- intermetallic Nb₅Ga₃ (No. 140): r2SCAN formation energy -0.41 eV per atom; vs experiment: formation enthalpy -212 kJ/mol (powder, high-temperature direct synthesis calorimetry)
- ordered AgGaTe₁.₅Se₀.₅ (No. 5): r2SCAN+rVV10, harmonic lowest optical phonon at Γ (negative if imaginary) by r2SCAN 24 cm⁻¹, highest phonon at Γ without the LO shift by r2SCAN 225 cm⁻¹, lowest phonon among the waves that double the cell (negative if imaginary) by r2SCAN 24 cm⁻¹, most imaginary phonon (negative, or 0 if there is none) by r2SCAN 0 cm⁻¹, top of the phonon spectrum by r2SCAN 242 cm⁻¹, mean phonon frequency by r2SCAN 122 cm⁻¹
- intermetallic Ti₃Mn₂In (No. 156), double counting: fixed, bands: pbesol, kelvin: 600: PBEsol+DMFT at 600 K with a fixed double counting magnetic ions' share of the states at the poorer edge of the gap by DMFT, taken as 0 if there is no gap or a wide band sets it 0.00 %
- CaCu3Ni4O12 (Im-3), (100) surface: r2SCAN work function 5.83 eV
- RbNaCdO2 (C2/c): r2SCAN volume 18.0 Å³ per atom
- (221)-oriented B2 AuZn surface (No. 221): r2SCAN surface energy 0.94 J/m²
- Hf₄BN₂ (No. 74): r2SCAN theoretical band gap 0.00 eV
- LiBa2GaS4 (P21/m): r2SCAN+rVV10 bulk modulus 47 GPa
- lanthanum magnesium hydride (LaMg₂H₇) (No. 92), (100) slab: r2SCAN ionization energy 5.18 eV
- orthorhombic perovskite BaPuO₃: r2SCAN volume 16.9 Å³ per atom; vs experiment: volume 16.84 Å³/atom (diffraction)
- BaCuB₂O₅ (No. 5): r2SCAN+U+rVV10 bulk modulus 65 GPa
- spinel ZnCr₂Se₄: r2SCAN theoretical least direct gap 0.77 eV; vs experiment: optical gap 1.28 eV (at room temperature, by optical measurement, on a single crystal)